crystal, symmetry, case, lab value, functional, remark, highest zone-center phonon frequency [cm-1]
cinnabar CdTe, P3121, +1.2% (10-10) biaxial strain, unstrained CdTe (F-43m): highest zone-centre phonon 141 cm⁻¹ (Raman scattering), PET-MAD-S 1.6 (machine-learned potential), without LO-TO splitting, 153